DFT results

rev-vdW-DF2 gives ordered CsAl₀.₅Ga₀.₅S₂ (C2) (biaxially strained by -2.4% in the (001) plane) a theoretical minimum direct band gap of 3.128 eV.

PW91 predicts that gallium aluminum arsenide (Ga₂AlAs₃) (P3m1) (fixed Ga₂AlP₃ cell) has a theoretical minimum direct band gap of 1.314 eV.

GGA-PBE gives indium gallium aluminum phosphide (In₂Ga₃AlP₆) (P3m1) a theoretical minimum direct band gap of 0.666 eV.

HSE06@PBE gives MgZnAsF (P3m1) a theoretical minimum direct band gap of 1.990 eV.

GW (G₀W₀@PBE) predicts that akimotoite (magnesium metasilicate) (R3̄) has a theoretical minimum direct band gap of 8.903 eV. Experiment gives MgSiO3 (enstatite, Pbca) a band gap of 8.8 eV (300 K, normal-incidence specular reflectance).

HSEsol gives Sc2InN3 (P-3m1) (+3% biaxial strain in the (0001) plane, other dimensions held) a theoretical minimum direct band gap of 3.408 eV.

GGA-PBEsol predicts that InGa5P3As3 (Pm) has a theoretical minimum direct band gap of 0.608 eV.

revTPSS gives perovskite lanthanum scandate a theoretical minimum direct band gap of 4.100 eV. As measured, it has a band gap of 6.0 eV (onset of optical conductivity).

HSE06@PBE predicts that SrAl2HfO6 (Imm2) has a theoretical minimum direct band gap of 5.904 eV.

HSEsol predicts that indium bismuth selenide (In₂BiSe₄) (P4/nnc) has a theoretical minimum direct band gap of 2.373 eV.

GLLB-SC gives a sheet of PbO a theoretical minimum direct band gap of 4.998 eV.

LAK predicts that trigonal selenium has a theoretical minimum direct band gap of 0.954 eV. Experiment gives it a smallest direct gap of 1.95 eV (at an unstated temperature).